Computed values

1:2 ordered perovskite barium magnesium niobate | PBE0 | calculated band gap: 5.12 eV
2H-tin disulfide (P-3m1) | RPBE (remark: it relaxed far from the starting structure) | calculated band gap: 1.62 eV [experimental value: band gap 2.22 eV (hexagonal, 300 K)]
Tl3VS4 (I-43m), on the r2SCAN+rVV10 structure | B3LYP | calculated band gap: 3.14 eV [experimental value: band gap 1.76 eV (cubic, photoconductivity)]
Cs2CdSn3Se8 (P212121), on the r2SCAN+rVV10 structure | HSE06 with spin-orbit coupling | calculated band gap: 1.93 eV [experimental value: band gap 2.16 eV (orthorhombic)]
chromium tribromide (R-3) | optB88-vdW | calculated band gap: 1.38 eV [experimental value: optical gap 1.48 eV (1.6 K, photoluminescence)]
Ba3ThSe7 (Imm2) | HSEsol | calculated band gap: 1.74 eV
stibnite antimony sulfide (Pnma) | B3LYP | calculated band gap: 2.45 eV [experimental value: band gap 1.62 eV]
LiEuPSe4 (Ama2), on the r2SCAN+rVV10 structure | CAM-B3LYP | calculated band gap: 4.38 eV [experimental value: band gap 2.0 eV]
thorium(IV) nitride (R-3m) | PBE0 | calculated band gap: 3.11 eV [experimental value: band gap 1.7 eV]
orthorhombic YFeO3 (Pnma), on the r2SCAN+U structure | G0W0 from HSE06 | calculated band gap: 4.42 eV [experimental value: band gap 2.6 eV (n-type)]
europium hexaboride (Pm-3m), on the r2SCAN structure | HISS | calculated band gap: 0.00 eV
antifluorite dipotassium oxide | LDA | calculated band gap: 2.01 eV
Ru2Ge3 (P-4c2) | revTPSS | calculated band gap: 0.33 eV [experimental value: band gap 0.34 eV (high-temperature, thermal gap)]
rock-salt CsF (Fm-3m), on the r2SCAN structure | evGW0 | calculated band gap: 9.55 eV [experimental value: band gap 9.8 eV (single crystal, direct)]
2H-WSe2 (P63/mmc) | PBE0 | calculated band gap: 2.59 eV [experimental value: band gap 1.2 eV (layer-type)]
PbBi2S4 (Pnma) | HSE06+D3 | calculated band gap: 1.60 eV
KH (Fm-3m) | AM05 | calculated band gap: 3.37 eV
AgTe (Pnma) | B3LYP (remark: it relaxed far from the starting structure) | calculated band gap: 0.78 eV [experimental value: band gap 0.73 eV (orthorhombic)]
γ-indium monoselenide | PBEsol | calculated band gap: 0.37 eV [experimental value: band gap 1.32 eV (rhombohedral, indirect)]
Ir2S3 (Pbcn) | rev-vdW-DF2 | calculated band gap: 0.76 eV
defect chalcopyrite mercury gallium selenide | revPBE+D3 | calculated band gap: 1.07 eV [experimental value: band gap 1.95 eV (single crystal, photoelectric measurements)]
K3B6O10Cl (R3m) | MS2 | calculated band gap: 6.00 eV
antifluorite potassium sulphide | BEEF-vdW | calculated band gap: 2.29 eV
KSbSe2 (P-1), on the r2SCAN+rVV10 structure | HSE06 with spin-orbit coupling | calculated band gap: 2.04 eV
Ba(IO3)2·H2O (C2/c) | r2SCAN0 | calculated band gap: 6.40 eV
half-Heusler GdPdBi | B3LYP | calculated band gap: 0.38 eV [experimental value: band gap 0.08 eV (polycrystal, Arrhenius slope of high-temperature resistivity)]
SrCu2O2 (I41/amd), on the r2SCAN structure | DD-r2SCANH with spin-orbit coupling | calculated band gap: 3.53 eV [experimental value: band gap 3.2 eV (p-type)]
orthorhombic silicon phosphide (Cmc21) | revPBE (remark: it relaxed far from the starting structure) | calculated band gap: 1.89 eV [experimental value: band gap 1.71 eV]
orthorhombic zinc monoantimonide | HSEsol | calculated band gap: 0.56 eV [experimental value: band gap 0.56 eV (298 K, from conductivity slope or optical absorption edge, not stated which)]
wurtzite-stannite copper cadmium germanium sulfide, on the r2SCAN structure | GLLB-SC | calculated band gap: 1.63 eV [experimental value: band gap 2.05 eV (orthorhombic wurtzite-like, quoted from earlier experiment)]
NaBaP3O9 (P212121), on the r2SCAN structure | r2SCANh | calculated band gap: 7.23 eV
iron aluminate spinel | revPBE | calculated band gap: 0.00 eV